Calculated properties

TlCs₄Cl₅ (I4, tetragonal), uniaxially strained by -1.2% along [100]; DFT-PBEsol; strain energy E_s 0.379 meV per atom; axial stress under uniaxial loading (tensile positive) -0.258 GPa
Pb₂TlKCl₆ (R3, rhombohedral); DFT-PBEsol; lowest ω_opt(Γ) (< 0 if imaginary) 38.96 cm⁻¹; average ε_∞ 3.895; mean long-wavelength refractive index 1.974; signed birefringence (n_ε − n_ω) -0.024
Nb4V2Mo3 (P-3m1); MACE-MPA-0 (machine-learned potential); K_0 216 GPa
AlZnNi₃Y (P2/m, monoclinic), lattice parameters set to CaNi₃ZnAl values; BLYP; DOS within ~0.2 eV of E_F 0.703 states/eV per atom
Rb₂Ge₂SbBi (Cm, monoclinic); HISS; cell volume per atom 34.8 Å^3/atom
iron monoboride (FeB) (P6̄m2, hexagonal), +2.25% biaxial strain parallel to (112̄0), zero out-of-plane strain; SCAN; DOS within ~0.2 eV of E_F 0.424 states/eV per atom; average v_F 3.771 10⁵ m/s; strain energy E_s 18.62 meV per atom; ⟨σ_∥⟩ (tension positive) 16.17 GPa
W₂V₂CN₃ (Pmm2, orthorhombic); DFT-r2SCAN; unit-cell parameter a 2.760 Å; b-axis lattice constant 2.835 Å; length of lattice vector c 9.724 Å; mass density 11.43 g cm⁻³; mean nearest-neighbour (NN) spacing 2.114 Å
Mg₂NaRbSb₂ (P4mm, tetragonal); TPSS; ΔE_f -0.56 eV atom⁻¹
Pb₆SiO₈ (F4̄3m, cubic); MACE-MPA-0+D3(BJ) (machine-learned potential); K_0 36 GPa
Nb2Pd2LiAg (Amm2); DFT-r2SCAN; cell volume per atom 16.0 Å^3/atom
Co2In3 (P-3m1); AM05; DOS within ~0.2 eV of E_F 0.932 states/eV per atom; spin polarization near E_F -24.03 %; highest spin moment of any atom 0.355 μ_B
dilead trioxide (Pb₂O₃) (P2₁/c, monoclinic); r2SCAN+rVV10; cell volume per atom 15.3 Å^3/atom [expt.: volume = 15.28 Å³/atom (diffraction)]
SnHf₃ (Pm3̄n, cubic); DFT-r2SCAN; cell volume per atom 21.6 Å^3/atom
NiCu₃ (I4/mmm, tetragonal), lattice parameters set to Cu₃Al values; WC; net spin moment 0.00 μB per atom
CrMo₂W (Imm2, orthorhombic); DFT-HSE06; cell volume per atom 14.5 Å^3/atom
NiNbSrAs₂ (I4̄m2, tetragonal); r2SCAN+rVV10; ΔE_f -0.79 eV atom⁻¹